Be2C3 in No. 58 by hybrid DFT (HSE06) => calculated electronic band gap 1.83 eV
SrNiF6 in No. 166, pressurized to 12 GPa by hybrid DFT (HSE06) => relative volume change -12.99 %
Cd2ZnSeSTe in No. 5 by DFT-PBEsol => bulk modulus 54 GPa
AgSc2AsSe2 in No. 119 by PET-OMat-S (machine-learned potential) => V/N 28.3 Å³ per atom
BaSiN2 in No. 122 by HISS => lowest zone-center optical phonon frequency (negative if imaginary) 90.00 cm^-1
AgScSiSe4 in No. 82 by MS1 => V/N 26.7 Å³ per atom
Mg2Cd4TeSSe4 in No. 12, -1.5% (001) biaxial strain by N12 => E_strain 3.862 meV atom⁻¹, ⟨σ∥⟩ (tension positive) -1.699 GPa
CuGaSnSe4 in No. 82 by hybrid DFT (HSE06) => calculated electronic band gap 1.58 eV; vs experiment: CuGaSnSe4 (tetragonal): band gap = 1.42 eV
RbNaLi2S2 in No. 99 by DFT-PBEsol => V/N 21.4 Å³ per atom
Mg2Co3As in No. 166 by MS-PBEl => V/N 13.5 Å³ per atom
MgCd3SSe3 in No. 160, +1% (0001) biaxial strain by DFT (r2SCAN) => V/N 27.6 Å³ per atom
CO in No. 62 by r²SCAN+D3(BJ) (remark: without LO-TO splitting) => highest Γ-point phonon frequency 2194 cm^-1; vs experiment: CO (P213): highest zone-centre phonon = 2139 cm⁻¹ (Raman scattering)
LN-type ZnTiO3, under uniaxial strain of +0.8% in the [1-100] direction by DFT (r2SCAN) (remark: without LO-TO splitting) => highest Γ-point phonon frequency 780 cm^-1
Ga2InB2P5 in No. 8 by DFT-PBEsol => Debye characteristic temperature from elastic data 500.7 K
Pb6SSe5 in No. 12 by GFN1-xTB (tight binding) => V/N 25.5 Å³ per atom
TiPd2In in Fm-3m by DFT (r2SCAN) (remark: without LO-TO splitting) => highest Γ-point phonon frequency 188 cm^-1